DFT results

- FeNd3O6 (Cmc21): HSE06 (remark: 4f levels left out) calculated minimum direct band gap 4.69 eV
- Co3Ge4Zr2 (Cmce): r2SCAN total magnetic moment per atom 0.00 μ_B/atom
- cubic antiperovskite BiNSr3, neutral missing nitrogen atom (v(N)): r2SCAN vacancy-induced change in total magnetic moment 0.00 μB
- O8Sr6Ta (Fm-3m): r2SCAN volume 17.6 Å³/atom
- AgZn7Hf8F48 (P-1): r2SCAN crystal density 5.18 g cm⁻³, energy above the convex hull of competing phases 19 meV/atom, energy of cohesion 5.10 eV per atom
- GdI6Na3 (P21/c): r²SCAN+rVV10 volume 36.5 Å³/atom
- CuLa5Ni4O20Sr5 (P1), interstitial boron (B(i)): r²SCAN+U interstitial boron binding energy 3.77 eV, volume change on inserting one B atom 28.4 Å3, ΔM_tot of the cell on adding one B atom 3 μB
- orthorhombic perovskite O3ScY: r²SCAN+rVV10 modulus of rigidity (G) 91 GPa, Young modulus 235 GPa
- trirutile O6Ta2Zn: r²SCAN, of the electrons alone, at long wavelengths optical anisotropy Δn 0.079, refractive index 2.257
- SSb3Zr5 (P63/mcm): r²SCAN+rVV10 surface energy of the most stable facet and termination 0.78 J m⁻², WF of the most easily formed facet in its most stable termination 4.43 eV
- BeTe4Zn3 (P-43m): r²SCAN+rVV10 calculated minimum direct band gap 2.33 eV
- Mg15Si (P-6m2): r2SCAN volume 21.8 Å³/atom
- Ge3Y5 (P63/mcm): revTPSS total magnetic moment per atom 0.00 μ_B/atom
- Ag2MgSiSe2S2 (C2): r2SCAN E_form -0.68 eV per atom
- orthorhombic BiO4Ta: r2SCAN E_form -2.43 eV per atom
- AsIrSe (P213): r2SCAN E_form -0.61 eV per atom
- O8Rb3ScV2 (P-3m1): r²SCAN+rVV10, averaged at 300 K average effective mass of holes 3.30 m_0
- brookite TiO2 (Pbca): r²SCAN+rVV10 volume 10.7 Å³/atom; vs expt.: volume = 10.72 Å³/atom (diffraction)
- Gd8Al7MoO24 (P-1): r2SCAN E_form -3.46 eV per atom
- MgSiAsP (I212121): the study of doping limits (r²SCAN, against HSE06's band edges) n-type doping limit below the conduction band minimum -0.19 eV, Fermi-level limit for hole doping, measured upward from the top of the valence band 0.21 eV
- Lu2RuSn2 (C2/m): r2SCAN elongation of the equilibrium morphology 1.21, ECS flatness 1.09, Wulff area ratio A_{hkl}/A_total for the dominant form 23.8 %, ⟨γ⟩_Wulff 1.10 J m⁻², 5 nm particle formation energy -0.412 eV per atom, Wulff shape sphericity Ψ 0.92
- AlFe8 (101) (I4/mmm): r2SCAN surface energy σ 2.34 J m⁻²
- tetragonal zircon BiO4V (I41/amd): r²SCAN+rVV10 volume 14.2 Å³/atom; vs expt.: volume = 14.63 Å³/atom (diffraction)
- khatyrkite (Al2Cu): revTPSS crystal density 4.51 g cm⁻³, electronic DOS g(EF) 0.34 per eV per atom; vs expt.: density = 4.36 g/cm³ (θ)
- Nb4SiTe4 (Pbam), (100) surface: r²SCAN+rVV10 (remark: perhaps lowered by a distortion) surface energy σ 0.17 J m⁻²
- As4Ba3Si2 (001) (C2/c): r2SCAN (remark: on (001), next to As and Si) r2SCAN energy of H2 fragments coadsorbed on neighboring sites -0.14 eV
- AgCu2PS4 (Pmn21): TASK calculated offset of the lowest direct gap above the band gap from the TASK meta-GGA 0.16 eV
- IrNbO6Sr2 (P21/c), spin-unpolarized: r2SCAN volume 12.6 Å³/atom
- Nd4V5Si4O22 (P-1): r²SCAN+U O2 release energy 5.83 eV per molecule, mass loss as O2 in the first decomposition step 0.6 %
- Ba3Fe2O9W (P63mc): r2SCAN largest atomic magnetic moment 3.73 μB, μ_0M_s 0.00 T, energetic preference for ferromagnetism over the lowest-lying alternative ordering -296 meV per magnetic atom
- LaRhBi2 (P4/nmm): r²SCAN+rVV10 bulk modulus B 70 GPa
- Al3VZr2 (02-21) (R-3m): PBEsol surface energy σ 1.97 J m⁻²